Computed values

Q: What does LAK give for niobium lead arsenide (NbPbAs) (space group #129)?
A: The ΔHf is 0.3 eV per atom.

Q: What does PET-OMAD-S (machine-learned potential) give for zinc monosulfide (space group #156) ((10-10) biaxial strain, ε = +2%)?
A: The volume is 20 Å³/atom.
In the lab, unstrained ZnS (16-layer polytype, P63mc) shows a volume of 19.78 Å³/atom (diffraction).

Task: estimate the r²SCAN result for mercury lead selenide (HgPbSe) (space group #156) (remark: without LO-TO splitting).
Answer: highest phonon wavenumber at q = 0 (without LO–TO splitting) 132 cm-1

Task: estimate the PBEsol result for Zn3BeN2O (space group #123).
Answer: volume 10 Å³/atom

Q: What does HSE06 give for barium vanadium nitride (Ba3VN3) (space group #63)?
A: The calculated band gap is 0.9 eV.

Q: What does r²SCAN give for intermetallic Co4Pd (space group #166)?
A: The total magnetic moment per atom is 1.5 μ_B/atom.

Task: estimate the r²SCAN result for intermetallic Pt2Cu7 (space group #162).
Answer: average DOS within approximately ±0.2 eV of the Fermi level 0.393 states/eV per atom, Hill-averaged shear modulus GH 60.26 GPa, Young's modulus E in the Hill approximation 163.1 GPa, elastic stiffness c11 285.3 GPa, elastic stiffness c12 149.6 GPa and elastic stiffness c13 125.8 GPa

Q: What does r²SCAN give for Pd3ZnO6 (space group Cmmm)?
A: The calculated band gap is 0.3 eV.

Task: estimate the r²SCAN result for UMn2 (space group Imma) (remark: doubtful: the reference from which the result counts may be unsound).
Answer: ΔHf 0.3 eV per atom

Q: What does rSCAN give for palladium silver telluride (Pd5Ag2Te) (space group #107) (remark: doubtful: it includes the strain energy of another functional's geometry)?
A: The ΔHf is -0.1 eV per atom.

Q: What does optB88-vdW give for W3ZrS6Te2 (space group #44) (uniaxially strained by +1% along [001])?
A: The calculated band gap is 0.0 eV.

Task: estimate the PBEsol result for yttrium rhodium silicide (YRh3Si2) (space group #191).
Answer: average DOS within approximately ±0.2 eV of the Fermi level 0.289 states/eV per atom

Task: estimate the r2SCAN+rVV10 result for Fe2Ga2O5 (space group P-3m1) (spins alternating (11-20) planes).
Answer: volume 11 Å³/atom

Q: What does MS-PBEl give for hafnium tantalum selenide (HfTaSe4) (space group #164) ((0001) biaxial strain, ε = +1.5%)?
A: The average DOS within approximately ±0.2 eV of the Fermi level is 0.408 states/eV per atom.

Q: What does r2SCAN+D3(BJ) give for titanium molybdenum selenide (TiMo2Se6) (space group #156)?
A: The cell length a is 3.360 angstrom, the c is 19.19 angstrom, the ρ_calc is 6.317 g/cm3, the mean nearest-neighbor separation is 2.536 angstrom, the shortest Se nearest-neighbour distance is 2.531 angstrom and the maximum first-shell Se–neighbour separation r_max is 2.539 angstrom.

Q: What does r²SCAN give for Ba4Si2N4Br2ICl (space group P1)?
A: The hole eff. mass (directional harmonic avg.) is 3.175 m_0.